First-principles data

Calculations on Mo2SeTe3 (space group P3m1) with HSE03 yield a calculated lowest direct bandgap of 0.611 eV. With GGA-PBEsol, we obtain for NiAs-type CrSb (space group P6_3/mmc) (FM spin arrangement) an a of 3.945 Å, a cell length c of 5.733 Å, a ρ of 7.469 g cm⁻³ and a mean NN distance of 2.691 Å. When CrSb (hexagonal, P63/mmc) is measured, a = 4.107, c = 5.468 Å and the density is 7.08 g/cm³. Calculations on InGaAlSb3 (space group P3m1) (+0.75% uniaxial strain along [1-100]) with PET-OMat-S (machine-learned potential) yield a strain energy of 0.344 meV per atom and a uniaxial stress (tension positive) of 0.453 GPa. Calculations on Fe2Pt2Co3 (space group I4/mmm) ((100) biaxial strain, ε = +3%) with GGA-PBE yield a cell length c of 25.97 Å, a ρ of 12.13 g cm⁻³, a mean NN distance of 2.565 Å, a distance from iron to the closest atom in its first coordination shell of 2.611 Å, a longest Fe bond length in the first coordination shell of 2.739 Å and a strain along the (100) plane normal of -1.819 %. With GGA-PBEsol, we obtain for Sr2IrO2S2 (space group I4/mmm) an average volume per atom of 17.2 Å³ per atom. With r²SCAN, we obtain for LaTiO3 (space group P3m1) an average DOS within approximately ±0.2 eV of the Fermi level of 0.417 states/eV per atom, a spin polarisation of the electronic states near the Fermi level of 100 % and a largest single-site spin moment (m_max) of 0.930 μB. When LaTiO3 (orthorhombically distorted perovskite, Pnma) is measured, the ordered moment is 0.46 μB (for Ti, neutron scattering). Calculations on La2MnFeO6 (space group Fm-3m) with LDA (remark: doubtful: it includes the strain energy of another functional's geometry) yield a formation energy from the elements of -2.82 eV per atom. With GGA-PBE, we obtain for CaCdSSe (space group Pmm2) (remark: without LO-TO splitting) a top zone-centre optical mode of 273 cm-1. With GFN1-xTB (tight binding), we obtain for Nb3MoS7Se (space group P3m1) ((0001) biaxial strain, ε = +1%) an average volume per atom of 17.0 Å³ per atom. Calculations on calcite-type ZnCO3 with GGA-PBE yield an a of 4.715 Å, a cell length c of 15.28 Å, a ρ of 4.248 g cm⁻³, a mean NN distance of 1.465 Å, a distance from zinc to the closest atom in its first coordination shell of 2.145 Å and a longest Zn bond length in the first coordination shell of 2.145 Å. Experiment gives it a = 4.66, c = 14.99 Å (smithsonite) and a density of 4.35 g/cm³ (smithsonite). Calculations on rocksalt SnSb (space group Fm-3m) (-0.5% [001] uniaxial strain) with LDA (remark: without LO-TO splitting) yield a top zone-centre optical mode of 97 cm-1. With GGA-PBEsol, we obtain for TaMo3C4 (space group Pm-3m) (remark: without LO-TO splitting) a top zone-centre optical mode of 628 cm-1. With LDA, we obtain for CuAlCl4 (space group P2/m) (+2.4% uniaxial strain along [100], other dimensions held) (remark: doubtful: it includes the strain energy of another functional's geometry) a strain energy of 2.586 meV per atom. With GGA-PBE, we obtain for HfZrO4 (space group Pc) (at a pressure of 2.5 GPa) an electron effective mass of 1.45 m0. Calculations on 14H-SiC with AM05 yield a calculated band gap of 1.71 eV. Experiment gives SiC (8-layer polytype, P63mc) a band gap of 2.8 eV (optical). Calculations on La2FeTiS6 (space group Fm-3m) (at a pressure of 6 GPa) with GGA-PBE (remark: doubtful) yield an average DOS within approximately ±0.2 eV of the Fermi level of 0.202 states/eV per atom. With PBE+U, we obtain for Sr2CoSe3O9 (space group P-1) a largest single-site spin moment (m_max) of 2.730 μB. Calculations on VFeCoGe (space group F-43m) with RPBE yield a calculated band gap of 0.00 eV. With GGA-PBEsol, we obtain for 3C-BaRuO3 a ρ of 7.570 g cm⁻³, a mean NN distance of 2.152 Å, an a of 3.975 Å and an average distance from the Ba site to its 5 nearest neighbors of 2.811 Å. When it is measured, a = 4.006 Å (powder X-ray diffraction). With GGA-PBEsol, we obtain for a sheet of W2MoS3Se3 (-1.2% uniaxial strain in its plane, at right angles to a shortest lattice vector) a calculated band gap of 1.75 eV. With GGA-PBE, we obtain for LaLuAl2O6 (space group R32) (+3% biaxial strain in the (0001) plane) a strain along the (0001) plane normal of -1.337 %. With GGA-PBEsol, we obtain for GaScN2 (space group P-3m1) an E − E(P3m1 ordering) of -3.376 meV per atom. Calculations on Mg4STe3 (space group P-4m2) (+1.5% biaxial strain in the (001) plane) with optB88-vdW (remark: without LO-TO splitting) yield a top zone-centre optical mode of 313 cm-1. With PBE+SOC, we obtain for a 2D sheet of InGaS2 (remark: doubtful) a valence band maximum below the vacuum level of 6.18 eV.